Computed values

## Sc₂Se (P3̄m1)
MS-PBEl results
calculated band-gap energy: 0.00 eV

## SrCaTiPtO6 (I-4)
GW (G0W0@PBEsol) results
calculated band-gap energy: 2.53 eV

## AgLaBaS₃ (Cmcm), -1.5% uniaxial strain parallel to [001]
OFR2 results
calculated band-gap energy: 1.99 eV

## Au₂Pt₄Cd₃Mg₃ (I4/mmm)
MS0 results
calculated band-gap energy: 0.00 eV

## Rh₃Ca₂Sb (R3̄m)
HSE06 results
calculated band-gap energy: 0.00 eV

## NaO (P63/mmc), at 1.5 GPa
r2SCAN results
calculated band-gap energy: 2.53 eV

## Sr2CoZnO2Se2 (P3m1), -1.5% uniaxial strain along [11-20]
BLYP results
remark: not the ground state
calculated band-gap energy: 0.21 eV

## InAgAu₂Cu (P3m1)
LDA (VWN) results
calculated band-gap energy: 0.00 eV

## GaAgSc (P6̄m2), +0.75% uniaxial strain parallel to [11̄00]
HISS results
calculated band-gap energy: 0.00 eV

## Al₂AsSb (P4̄m2)
r2SCAN results
calculated band-gap energy: 1.05 eV

## ZnRh₃Sr₂ (R3̄m)
HSEsol results
calculated band-gap energy: 0.00 eV

## InAg₂Au₃ (P6̄m2)
HSE06 results
calculated band-gap energy: 0.00 eV

## In₂CaO₄ (Cmcm)
DD-PBE0+SOC results
calculated band-gap energy: 3.76 eV
experiment: In2CaO4 (Pnma): band gap = 3.2 eV (powder, approximate, RuO2-loaded photocatalyst)

## BiAuS₂ (R3̄m), (0001) in-plane biaxial strain of +1.5%, no out-of-plane cell relaxation
DSH results
calculated band-gap energy: 1.51 eV

## 2H-CrS2 (P63/mmc), +3.6% shear strain between [11-20] and [0001]
rVV10 results
calculated band-gap energy: 0.42 eV

## monoclinic CoAs₂, -1% uniaxial strain parallel to [010]
LDA results
remark: doubtful: the k-points may have missed a band edge, or a crossing of bands
calculated band-gap energy: 0.19 eV
experiment: unstrained CoAs2 (P21/c): band gap = 0.35 eV (thermal gap, approximate)

## Lu2Zn2Al4SiGe (Amm2), on the lattice of La2Zn2Al4SiGe
HSE06 results
calculated band-gap energy: 0.00 eV

## Al₅Sb₃As₂ (Cm)
HSE06 results
calculated band-gap energy: 1.68 eV

## Ga₂ZnSe₄ (I4̄2m), lattice parameters set to ZnIn₂Se₄ values
HSE06 results
calculated band-gap energy: 1.57 eV
experiment: unstrained Ga2ZnSe4 (defective stannite, I-42m): band gap = 2.44 eV (single crystal, 0 K, temperature-dependent optical absorption)

## weberite-type La3TaO7 (Cmcm)
r2SCAN0+SOC results
calculated band-gap energy: 6.06 eV
experiment: band gap = 4.6 eV (orthorhombic weberite)

## B2 AlRu, under biaxial strain of -1% in the (110) plane
r2SCAN results
calculated band-gap energy: 0.00 eV
experiment: unstrained AlRu (Pm-3m): band gap = 0 eV (metallic, no gap)

## Zn₂Be₃S₅ (R3m)
HSE06 results
calculated band-gap energy: 3.65 eV

## VZn2Al (C2/m)
r2SCAN results
calculated band-gap energy: 0.00 eV

## Mn2FeSn (F-43m)
BLYP results
calculated band-gap energy: 0.00 eV